{"compound": "PdO2", "space_group": "Pbcn, orthorhombic", "system": "pH: 7", "method": "a Pourbaix diagram (r2SCAN+rVV10, with tabulated energies of ions and oxides)", "driving force to decompose in water at pH 7 and 1.23 V [eV per atom]": 0.00, "share of its atoms other than O and H that dissolve or leave as gas at pH 7 and 1.23 V [%]": 0.00, "volume of the solids with oxygen that it turns into at pH 7 and 1.23 V, over its own": 0.0}
{"compound": "Cs2Nd2SeO6TeI4", "space_group": "Pm, monoclinic", "method": "HSE06", "remark": "4f levels left out", "computed least direct gap [eV]": 4.55, "computed band gap with spin-orbit coupling [eV]": 4.21}
{"compound": "Ir2Sn3", "space_group": "P-3m1", "method": "r2SCAN", "net moment [μB/atom]": 0.00}
{"compound": "Bi3TlTe2I6", "space_group": "R-3m, rhombohedral", "method": "r2SCAN+rVV10", "energy of formation [eV/atom]": -0.42}